First-principles data

PBEsol gives inverse spinel nickel gallate (No. 74) a maximum site-projected spin moment of 1.533 Bohr magnetons and a 50th-percentile optical transition energy of 6.964 eV.

SOGGA gives Sc2V2O7 (C2/m) (spins ferromagnetic) a maximum site-projected spin moment of 0.959 Bohr magnetons.

PBEsol predicts that UNCl (uranium nitride chloride) (No. 129) has a maximum site-projected spin moment of 1.548 Bohr magnetons.

HSE06 predicts that CsVAs₂S₇ (No. 5) has a maximum site-projected spin moment of 1.795 Bohr magnetons.

HSE06+D3(BJ) gives HfVBr₆ (No. 162) (↑↑↓) a maximum site-projected spin moment of 2.574 Bohr magnetons and an energy relative to the ferromagnetically initialized solution of -16.74 meV per V atom.

BEEF-vdW gives Ca₂MnI₆ (No. 148) a maximum site-projected spin moment of 4.430 Bohr magnetons.

HSE12 gives VSnPtSe₆ (No. 8) (FM spin arrangement) a maximum site-projected spin moment of 1.894 Bohr magnetons.

PBEsol+SOC gives ordered Mg₁.₅Zn₀.₅VO₄ (No. 166) (+2.4% [0001] uniaxial strain) a maximum site-projected spin moment of 0.970 Bohr magnetons and a maximum absolute site-resolved orbital moment m_orb of 0.024 Bohr magnetons.

OFR2 gives MnS₆F₂ (No. 12) a maximum site-projected spin moment of 4.503 Bohr magnetons.

HSE06 predicts that FeRh2S4 (P-1) (+2% uniaxial strain along [001], other dimensions held) (remark: doubtful: the result may owe much to the strain of another method's geometry) has a maximum site-projected spin moment of 1.788 Bohr magnetons.

HSE06 gives BaCoC₂O₆ (No. 166) (antiferromagnetic order between adjacent (101̄0) planes) a maximum site-projected spin moment of 2.715 Bohr magnetons.

r2SCAN gives wolframite-type nickel molybdate (external pressure of 20 GPa) a maximum site-projected spin moment of 1.573 Bohr magnetons. Experimentally, NiMoO4 (C2/m) at ambient pressure has an ordered moment of 1.45 μB (for Ni, 1.5 K, neutron powder diffraction).

PBEsol gives NiS₂O₇ (No. 2) a maximum site-projected spin moment of 1.637 Bohr magnetons.

HSE06 predicts that MgV₂P₂O₁₀ (No. 12) has a maximum site-projected spin moment of 1.042 Bohr magnetons.

r2SCAN+rVV10 predicts that Ag₂CoSnS₄ (No. 82) ((001) plane strained biaxially by -0.5%) has a maximum site-projected spin moment of 2.347 Bohr magnetons.

HSE06 gives SrInVF₆ (No. 149) a maximum site-projected spin moment of 1.868 Bohr magnetons.

HSEsol gives CrAsSe₄ (No. 12) (FM configuration) a maximum site-projected spin moment of 2.956 Bohr magnetons.

HSEsol predicts that ErNiSb (F-43m) (on the lattice of ErNiBi) has a maximum site-projected spin moment of 3.016 Bohr magnetons.

HSE06 predicts that Rb3FeO4 (I4/mmm) has a maximum site-projected spin moment of 3.178 Bohr magnetons.

r2SCAN+rVV10 gives C₂H₈MnN₂O₄Te₂ (No. 14) (external pressure of 8 GPa) a maximum site-projected spin moment of 4.225 Bohr magnetons.

HSE06+D3(BJ) predicts that NdOI (No. 129) has a maximum site-projected spin moment of 2.898 Bohr magnetons.

LDA gives SrMnIn₃ (No. 221) (uniaxial strain ∥ [001]: +2%, transverse dimensions constant) a maximum site-projected spin moment of 2.037 Bohr magnetons, an energy difference ΔE with respect to the unstrained lattice of 4.791 meV/atom and a uniaxial normal stress (compression negative) of 2.995 GPa.

WC predicts that SrB₂MnO₆ (No. 148) (spiral magnetic structure, 120° turn angle) has a maximum site-projected spin moment of 2.414 Bohr magnetons and an energy relative to the ferromagnetically initialized state of 8.077 meV per Mn atom.

LDA predicts that C10H24Cu2N4O8 (P-1) (at 2 GPa) (remark: not the ground state) has a maximum site-projected spin moment of 0.000 Bohr magnetons.

WC gives K2MoOCl5 (I4mm) a maximum site-projected spin moment of 0.822 Bohr magnetons.

HSE06 gives MgCrF₅ (No. 15) (AFM ↑↓↑↓) a maximum site-projected spin moment of 2.848 Bohr magnetons and a total energy with respect to the solution started from parallel spins of 0.236 meV per Cr atom.

r2SCANh predicts that BiTl₂FeO₆ (No. 146) (remark: not the ground state) has a maximum site-projected spin moment of 4.120 Bohr magnetons.

LDA predicts that β-O (R-3m) (at 1.5 GPa) has a maximum site-projected spin moment of 0.625 Bohr magnetons.

r2SCAN gives PdFe₂Te₄ (No. 12) (collinear uudd ordering) a maximum site-projected spin moment of 2.892 Bohr magnetons.

HSE06+D3 predicts that C4H12Br4FeP (F-43m) (+2% biaxial strain in the (001) plane, other dimensions held) has a maximum site-projected spin moment of 3.952 Bohr magnetons, an energy difference ΔE with respect to the unstrained lattice of 0.295 meV/atom and a mean in-plane normal stress in the tension-positive convention of 0.286 GPa.

PBEsol predicts that PrTiGe (No. 129) ((100) plane strained biaxially by +2.4%) has a maximum site-projected spin moment of 2.073 Bohr magnetons, an energy difference ΔE with respect to the unstrained lattice of 0.102 meV/atom and a mean in-plane normal stress in the tension-positive convention of 2.292 GPa.

r2SCAN gives TiCo (No. 221) (uniaxial strain ∥ [111]: -3.6%, transverse dimensions constant) (remark: doubtful) a maximum site-projected spin moment of 1.315 Bohr magnetons.